DFT results

formula	symmetry	method	remark	result	measured
WB2	Pmmn	r2SCAN meta-GGA	-	formation energy per atom -0.35 eV atom⁻¹	-
NaClF	I4/mmm	RPA@r2SCAN	-	formation energy per atom -1.94 eV atom⁻¹	-
RhPt2Zn	I-4m2	PET-OMat-S (machine-learned potential)	-	B0 206 GPa	-
Ca4SnP	P4/mmm	r2SCAN meta-GGA	-	computed band gap 0.00 eV	-
AlYO3	P2_1/m	r2SCAN meta-GGA	-	formation energy per atom -3.05 eV atom⁻¹	AlYO3 (perovskite, Pnma): formation enthalpy = -1813.4 kJ/mol (298 K)
RbKNaP	P63mc	r2SCAN meta-GGA	-	formation energy per atom -0.38 eV atom⁻¹	-
MgO	F-43m	DFT (PBEsol)	-	Poisson's ratio (Hill) 0.333; polycrystalline longitudinal sound velocity 8.090 km s⁻¹; S-wave velocity of the polycrystalline material 4.050 km s⁻¹; elastic-constant Debye temperature TD 591.7 K	MgO (Fm-3m): transverse speed of sound = 5.963 km/s (polycrystal, 308 K, ultrasonic interferometry), Debye temperature = 946 K (calorimetric, low-temperature limit); MgO (rock salt, Fm-3m): Poisson's ratio = 0.185 (300 K, Hill average of single-crystal constants, ultrasonic pulse), longitudinal speed of sound = 9.707 km/s (300 K, Hill average of single-crystal elastic constants, ultrasonic pulse)
AgInS2O8	C2/m	r2SCAN meta-GGA	doubtful	directionally averaged hole effective mass (harmonic mean) 4.704 mₑ	-
Sc3PdAl3Si2	P-62m	optB88-vdW	-	density of states within about 0.2 eV of the Fermi energy 0.435 states/eV per atom	-
AuAl	Pm-3m	RPA@r2SCAN	-	formation energy per atom -0.23 eV atom⁻¹	AuAl (β): formation enthalpy = -77.4 kJ/mol
BaSrMg2SeS3	Pmm2	r2SCAN meta-GGA	-	formation energy per atom -1.99 eV atom⁻¹	-
Ga4BAs3Sb2	Cm	DFT (PBEsol)	-	B0 70 GPa	-
Ba4PdPt3Te4	C2	DFT (PBEsol)	-	average distance from Pd to its 3 nearest neighbors 2.656 Å; average distance from Pt to its 3 nearest neighbors 2.659 Å	-
HfZrTi2Ni4Ge4	Pm	HSE06 hybrid DFT	-	average distance from Hf to its 4 nearest neighbors 2.506 Å; average distance from Zr to its 4 nearest neighbors 2.508 Å	-
KSc2NbO6	R3	r2SCAN+D3(BJ)	doubtful	directionally averaged hole effective mass (harmonic mean) 2.001 mₑ	-
ScAu2Sb	I4/mmm	PET-MAD-S 1.6 (machine-learned potential)	-	B0 107 GPa	-